{"compound": "Mn₂Cu₂Cd₂AlIn", "space_group": "P4mm, tetragonal", "system": "(2,2) superlattice", "method": "DFT (PBEsol)", "ΔH_f [eV atom⁻¹]": 0.08}
{"compound": "yttrium tantalate", "space_group": "I4̄m2, tetragonal", "method": "DFT (PBE)", "remark": "doubtful: it includes the strain energy of another functional's geometry", "ΔH_f [eV atom⁻¹]": -3.24, "experiment": "YTaO4 (M' monoclinic, P2/c): formation enthalpy -2067 kJ/mol (powder, 298 K, oxide melt solution calorimetry with literature oxide enthalpies)"}
{"compound": "Cd2SSe", "space_group": "C2/m", "method": "PW91", "remark": "doubtful: it includes the strain energy of another functional's geometry", "ΔH_f [eV atom⁻¹]": -0.50}
{"compound": "CsLuScCAs", "space_group": "P4mm, tetragonal", "system": "(1,1) superlattice", "method": "DFT (PBE)", "remark": "doubtful: it includes the strain energy of another functional's geometry", "ΔH_f [eV atom⁻¹]": -0.41}
{"compound": "Co₃Ir intermetallic", "space_group": "P6₃/mmc, hexagonal", "method": "DFT (PBEsol)", "remark": "doubtful: it includes the strain energy of another functional's geometry", "ΔH_f [eV atom⁻¹]": 0.03}
{"compound": "NiPtFe₂ intermetallic", "space_group": "P4/mmm, tetragonal", "system": "(3,3) superlattice", "method": "SevenNet-0 (machine-learned potential)", "ΔH_f [eV atom⁻¹]": -0.10}
{"compound": "Pd2SiGe", "space_group": "P21/c", "system": "2 + 2 superlattice", "method": "PET-OMAD-S (machine-learned potential)", "ΔH_f [eV atom⁻¹]": -0.57}
{"compound": "magnesium metagermanate", "space_group": "Cm, monoclinic", "method": "SevenNet-l3i5 (machine-learned potential)", "ΔH_f [eV atom⁻¹]": -1.93, "experiment": "MgGeO3 (phase not stated): formation enthalpy -2.5046 eV/atom (298 K)"}
{"compound": "Nb₆InPt intermetallic", "space_group": "Pm3̄, cubic", "system": "(1,1) superlattice", "method": "rSCAN", "remark": "doubtful: it includes the strain energy of another functional's geometry", "ΔH_f [eV atom⁻¹]": -0.23}
{"compound": "FeCoB2", "space_group": "Pmn21", "method": "TPSS", "remark": "doubtful: it includes the strain energy of another functional's geometry", "ΔH_f [eV atom⁻¹]": -0.39}
{"compound": "TiSnSe₂S₂", "space_group": "P3m1, trigonal", "system": "(4,4) superlattice", "method": "PBE+D3(BJ)", "ΔH_f [eV atom⁻¹]": -0.80}
{"compound": "LaPd2Sb2", "space_group": "P4/nmm", "method": "optB88-vdW", "ΔH_f [eV atom⁻¹]": -0.76}
{"compound": "VCrS4", "space_group": "P2221", "system": "2 + 2 superlattice", "method": "MACE-MPA-0 (machine-learned potential)", "ΔH_f [eV atom⁻¹]": -0.50}
{"compound": "BiSbSTe₂", "system": "isolated sheet", "method": "PBE+D3(BJ)", "ΔH_f [eV atom⁻¹]": -0.19}
{"compound": "lithium strontium tantalum oxide Li₂SrTa₂O₇", "space_group": "I4/mmm, tetragonal", "method": "DFT (PBEsol)", "ΔH_f [eV atom⁻¹]": -2.89}
{"compound": "Mg₂LiAu intermetallic", "space_group": "Fm3̄m, cubic", "system": "(1,1) superlattice", "method": "DFT (PBEsol)", "ΔH_f [eV atom⁻¹]": -0.48}
{"compound": "yttrium aluminum gallium carbide Y₆AlGaC₂", "space_group": "Fm3̄m, cubic", "system": "(1,1) superlattice", "method": "DFT (PBEsol)", "ΔH_f [eV atom⁻¹]": -0.49}
{"compound": "ordered In₀.₅Ga₀.₅Te", "system": "isolated sheet", "method": "PET-MAD-S 1.6+D3(BJ) (machine-learned potential)", "ΔH_f [eV atom⁻¹]": -0.37}
{"compound": "Ga₂AlInN₂As₂", "space_group": "P3m1, trigonal", "system": "(1,1) superlattice", "method": "PET-OMat-S (machine-learned potential)", "ΔH_f [eV atom⁻¹]": -0.04}
{"compound": "IrNiCu₂ intermetallic", "space_group": "P3m1, trigonal", "method": "DFT (PBE)", "ΔH_f [eV atom⁻¹]": 0.07}
{"compound": "cobalt ditelluride", "system": "isolated sheet", "method": "DFT-LDA", "ΔH_f [eV atom⁻¹]": -0.14}
{"compound": "titanium germanide TiGe", "space_group": "F4̄3m, cubic", "method": "MACE-MPA-0 (machine-learned potential)", "ΔH_f [eV atom⁻¹]": 0.49}
{"compound": "NbMoSe2S2", "space_group": "P-6m2", "system": "2 + 2 superlattice", "method": "DFT-LDA", "remark": "doubtful: it includes the strain energy of another functional's geometry", "ΔH_f [eV atom⁻¹]": -0.97}
{"compound": "SnCdSeS", "space_group": "P3m1", "system": "3 + 3 superlattice", "method": "PET-OMat-S (machine-learned potential)", "ΔH_f [eV atom⁻¹]": -0.45}